As measured, SiO2 (P3221) has a = 4.913, c = 5.405 Å (low quartz (α quartz)) and a density of 2.648 g/cm³ (α-quartz). At the DFT (PBEsol) level, α-quartz SiO2 (space group P3221) shows an a-axis lattice constant of 4.958 Å, a c-axis length of 5.453 Å, a ρ_calc of 2.578 g/cm3, a mean NN distance of 1.621 Å, a distance from oxygen to the closest atom in its first coordination shell of 1.621 Å and a longest O–neighbour distance in the first coordination sphere of 1.625 Å. At the DFT (PBEsol) level, LaScHf₂O₇ (space group C2) (uniaxial strain ∥ [010]: +0.8%) shows an a-axis lattice constant of 6.882 Å, a b of 9.219 Å, a c-axis length of 5.451 Å, a ρ_calc of 6.327 g/cm3, a mean NN distance of 2.006 Å and a distance from oxygen to the closest atom in its first coordination shell of 1.953 Å. According to PBE+U, CaNiF₅ (space group C2/c) has an a-axis lattice constant of 9.003 Å, a b of 6.439 Å, a c-axis length of 7.658 Å and a conventional-cell β of 115.2 degrees. At the DFT (PBE) level, VNBr (space group Cmmm) (pressure: 6 GPa) shows an a-axis lattice constant of 6.306 Å, a b of 9.116 Å, a c-axis length of 3.024 Å, a ρ_calc of 5.535 g/cm3, a mean NN distance of 2.098 Å and an average distance from the Br site to its 3 nearest neighbors of 2.520 Å. At the DFT (PBEsol) level, LiVF₃ (space group R-3) shows an a-axis lattice constant of 4.828 Å, a c-axis length of 15.07 Å, a ρ_calc of 3.762 g/cm3 and a mean NN distance of 1.933 Å. At the DFT (PBE) level, La2ScLuO6 (space group Pm) (remark: doubtful) shows an a-axis lattice constant of 6.136 Å. At the DFT (PBE) level, ordered InP₀.₄As₀.₄Sb₀.₂ (space group Imm2) ((001)-plane biaxial strain: +3%) shows an a-axis lattice constant of 4.504 Å, a b of 22.57 Å, a c-axis length of 5.964 Å, a ρ_calc of 4.971 g/cm3, a mean NN distance of 2.659 Å and a distance from phosphorus to the closest atom in its first coordination shell of 2.603 Å. As measured, unstrained SrCd2As2 (P-3m1) has a = 4.46, c = 7.42 Å. At the DFT (PBEsol) level, SrCd₂As₂ (space group P-3m1) (uniaxial strain ∥ [1-100]: +2%) shows an a-axis lattice constant of 4.503 Å, a c-axis length of 7.303 Å, a ρ_calc of 6.063 g/cm3, a mean NN distance of 2.803 Å, a distance from cadmium to the closest atom in its first coordination shell of 2.717 Å and a longest Cd–neighbour distance in the first coordination sphere of 2.807 Å.